Simulation summary

In the lab, Ba2CaWO6 (I4/m) shows a band gap of 3.6 eV (powder, diffuse reflectance). We ran HSE on Ba2CaWO6 (barium calcium tungstate) (I4/m) and found that its calculated VBM–CBM gap is 4.4 eV.

We ran GW (G0W0 from r²SCAN) on NiC4O4 (Pa-3) and found that its calculated VBM–CBM gap is 6.4 eV.

We ran r²SCAN on the (10-11) facet of Pd2LaLi3 (P6/mmm) and found that its specific surface energy is 0.8 J m⁻².

When Ga19Rh6 (C2/m) is calculated with revTPSS, the magnetic moment is 0.0 μ_B/atom.

When Fe5B2P (I4/mcm) is calculated with r²SCAN, the bulk modulus K is 207 GPa.

When the (103) facet of Cu2PS4 (I-4) is calculated with the study of adsorption in HSE06 (starting from r²SCAN's structures), the E_ads(S) from HSE06 is -0.24 eV.

We ran the study of adsorption in HSE06+D4 (starting from r²SCAN's structures) on the (001) surface of LaInO (P4/nmm) (slab: large) and found that its HSE06-D4 adsorption energy of CO is -1.65 eV.

When CoHfGe (Pnma) is calculated with r²SCAN, the elastic shear modulus is 78 GPa and the modulus of elasticity is 202 GPa.